Calculated properties

Formula & Space group & Method & Remark & Result & experimental value \\
\hline
Si5TeO12 & C2 & HSE06 & - & theoretical minimum direct band gap 5.96 eV & - \\
Ba4MgSb2Te2 & P-4m2 & HSE06 & - & theoretical minimum direct band gap 0.42 eV; density 4.91 g/cc & - \\
NaInP2 & P21 & HSE06 & - & theoretical minimum direct band gap 1.98 eV & - \\
In4SnTeBr4 & Immm & HSEsol & - & theoretical minimum direct band gap 0.97 eV; density 5.49 g/cc; formation energy ΔEcp relative to the most competing phases 36 meV atom⁻¹ & - \\
paraelectric LiNbO3 & R-3c & HSE06 & - & theoretical minimum direct band gap 4.12 eV; density 4.67 g/cc; formation energy ΔEcp relative to the most competing phases 32 meV atom⁻¹ & LiNbO3 (R3c): smallest direct gap = 3.9 eV (single crystal, 298 K, direct transition), density = 4700 kg/m³ (single crystal, trigonal 3m) \\
CsInSnCl6 & Pna21 & HSEsol & - & theoretical minimum direct band gap 4.13 eV; theoretical band gap with SOC 4.13 eV; density 3.08 g/cc; formation energy ΔEcp relative to the most competing phases 24 meV atom⁻¹ & - \\
CsSbS2 & P21/c & HSE06 & - & theoretical minimum direct band gap 2.79 eV & - \\
LuAlWO6 & P312 & HSE06 & - & theoretical minimum direct band gap 4.74 eV; density 7.76 g/cc & - \\
hexagonal Rb3Sb & P63/mmc & PBE & - & theoretical minimum direct band gap 0.20 eV & Rb3Sb (cubic, Li3Bi type, Fm-3m): band gap = 1.0 eV (p-type) \\
Ba3PtI4 & P-3m1 & HSE06 & - & theoretical minimum direct band gap 3.06 eV & - \\
BaLu2HfO6 & R3 & HSE06 & - & theoretical minimum direct band gap 6.12 eV; theoretical band gap with SOC 6.09 eV; density 8.78 g/cc; formation energy ΔEcp relative to the most competing phases 83 meV atom⁻¹ & - \\
hexagonal BaTiS3 & P63/mmc & HSE06 & - & theoretical minimum direct band gap 0.06 eV & band gap = 0.35 eV (lowest absorption edge in polarised infrared transmission) \\
Rb2O & Pnma & HSE06 & - & theoretical minimum direct band gap 3.39 eV & - \\
Ba2BiInSe5 & Cmc21 & HSE06 & - & theoretical minimum direct band gap 2.10 eV & - \\
TbB3O6 & R3 & PBE & 4f levels left out & theoretical minimum direct band gap 5.23 eV & - \\
CaAlB3O7 & Cmme & r²SCAN & - & theoretical minimum direct band gap 5.93 eV & - \\